Q: What does GGA-PBEsol give for BaMn2F6 (barium manganese fluoride) in P-31m, no. 162 (in the SrMn2F6 lattice)?
A: The largest spin moment on one atom is 4.537 μB, the magnetocrystalline anisotropy (positive for an easy axis) is 0.005 meV/atom, the magnetocrystalline anisotropy per volume (positive for an easy axis) is 0.051 MJ/m³ and the orbital moment of the most magnetic element is 0.000 μB.

Task: estimate the GGA-PBEsol result for Ge1 Mg1 Mn2 O6 in R3, no. 146.
Answer: largest spin moment on one atom 4.103 μB

Q: What does LMBJ give for rhombohedral BiFeO3 (applied [1-100]–[11-20] shear of +5.4%)?
A: The largest spin moment on one atom is 4.024 μB.
Experiment gives unstrained BiFeO3 (rhombohedrally distorted perovskite, R3c) an ordered moment of 4.11 μB (single crystal, for Fe).

Task: estimate the r²SCAN result for O7 Si2 Ti2 in C2/m, no. 12 (+1.5% uniaxial strain parallel to [010]) (remark: doubtful: it relaxed to a cell whose proportions differ from the given one's by over 8%).
Answer: largest spin moment on one atom 0.903 μB, energy relative to the unstrained cell 0.878 meV/atom and uniaxial stress, positive in tension 1.801 GPa

Q: What does SCAN+rVV10 give for MgV2S4 (magnesium vanadium sulfide) in Fd-3m, no. 227 (parallel (FM) spin order)?
A: The largest spin moment on one atom is 1.896 μB.

Task: estimate the HSE06 result for MgVO3 in Cmcm (-3% biaxial strain in the (010) plane, other dimensions held).
Answer: largest spin moment on one atom 0.706 μB and median energy of the optical transitions 10.13 eV

Task: estimate the GGA-PBEsol result for SrCu2BiF8 (strontium copper bismuth fluoride) in P-1, no. 2.
Answer: largest spin moment on one atom 0.413 μB

Task: estimate the HSE06 result for the Cr-Pt-In compound CrPt2In in P4/mmm, no. 123 ((001) in-plane biaxial strain of -1.2%) (remark: doubtful: the cells may be in different spin or electronic states, so their differences needn't come from the stated change).
Answer: largest spin moment on one atom 3.775 μB